formula; space group; system; theory; remark; result; measured
NaMoIn2F6; Fm-3m, cubic; -; HSE06; -; largest spin moment on one atom 1.986 μB; -
CoIr3Sb4Te4; R3, rhombohedral; -; HSE06; -; calculated band gap 1.2 eV; -
Ba4AsBr2Cl3; Imm2, orthorhombic; -; PBEsol; -; "mean electronic relative permittivity 4.036; long-wavelength refractive index (mean over directions) 2.009"; -
HfNi2Cu; P4/mmm, tetragonal; -; MACE-MPA-0 (machine-learned potential); -; "elastic constant C44 64.85 GPa; Poisson's ratio (Hill average) 0.335; longitudinal speed of sound in a polycrystal 4.596 km/s; transverse speed of sound in a polycrystal 2.289 km/s; elastic Debye temperature 318.7 K"; -
MgLa2Y; P4mm, tetragonal; ε_biax = +0.8% in the (001) plane; HSE06; -; "density of states within about 0.2 eV of the Fermi level 1.023 states/eV per atom; mean Fermi velocity 2.986 10⁵ m/s; energy relative to the unstrained cell 0.420 meV/atom; mean in-plane stress, positive in tension 0.329 GPa"; -
Zr4RuAlC2; P-6m2; -; r²SCAN+SOC; -; energy of formation -0.7 eV per atom; -
ordered CdS0.6Te0.4; I-4m2, tetragonal; -; PBEsol; -; "lowest optical phonon at the zone centre (negative if imaginary) 26.95 cm⁻¹; mean lattice thermal conductivity at 300 K 3.296 W/(m K); lattice thermal conductivity across the c axis at 300 K 3.744 W/(m K); mean lattice thermal conductivity at 300 K with a single isotope of each element 3.349 W/(m K)"; -
Zr3MoAu2; P4/mmm; -; r2SCAN; -; energy of formation -0.4 eV per atom; -
ordered Mg0.5Hg0.5O; R-3m, rhombohedral; -; MS0; -; energy of formation -1.7 eV per atom; -
In6Bi3Te2Se; C2/m, monoclinic; -; LDA; -; density of states within about 0.4 eV of the Fermi level 0.430 states/eV per atom; -
SnSe (tin(II) selenide); P3m1, trigonal; -; LDA; doubtful: it relaxed to a cell whose proportions differ from the given one's by over 8%; volume 27 Å³ per atom; SnSe (Fm-3m): volume 27.27 Å³/atom (diffraction)
ordered Sr0.8Ca0.2S; I4/mmm, tetragonal; -; PBEsol; -; "elastic constant C13 19.28 GPa; elastic constant C33 125.4 GPa; elastic constant C44 27.21 GPa; Poisson's ratio (Hill average) 0.232; longitudinal speed of sound in a polycrystal 5.363 km/s; transverse speed of sound in a polycrystal 3.168 km/s"; -
CsInBr2; R-3m; +2.25% biaxial strain in the (0001) plane, other dimensions held; LAK; -; "energy relative to the unstrained cell 4.564 meV/atom; mean in-plane stress, positive in tension 0.761 GPa"; -
Li4Se3S; P3m1; +1.8% shear strain between [0001] and [11-20]; HSE06; -; "calculated smallest direct gap 1.334 eV; energy relative to the unstrained cell 0.125 meV/atom; shear stress 0.150 GPa"; -
TiMoAl; P63/mmc, hexagonal; -; LDA; -; calculated band gap 0.0 eV; -
AgCd2InS4; I-42m, tetragonal; ε_biax = -3% in the (001) plane; PBEsol; doubtful; static permittivity 11; -
ScAuO2; R-3m, rhombohedral; -; vdW-DF-cx; -; energy of formation -2.3 eV per atom; -
CuSCO3F3; R-3, rhombohedral; -; RS-DDH; -; calculated band gap 6.2 eV; -
In3AsSb2; I-4m2, tetragonal; -; PET-MAD-S 1.6 (machine-learned potential); -; energy of formation -0.3 eV per atom; -
CdHgBe5S7; R3m, rhombohedral; -; LDA; doubtful: it includes the strain energy of another functional's geometry; energy of formation -0.9 eV per atom; -
Rh5Ge3; Cmmm, orthorhombic; -; r2SCAN; without LO-TO splitting; top optical phonon 300 cm⁻¹; -
Sc2GaN3; Pmmm, orthorhombic; -; PBEsol; -; lowest optical phonon at the zone centre (negative if imaginary) -81.16 cm⁻¹; -
Li2LaBiTe4; P2/m, monoclinic; -; r²SCAN+D3(BJ)+SOC; -; volume 30 Å³ per atom; -
AuAl; Pnma, orthorhombic; -; vdW-DF; -; calculated band gap 0.0 eV; AuAl (monoclinic B31, P21/m): band gap 0 eV (metallic, no gap)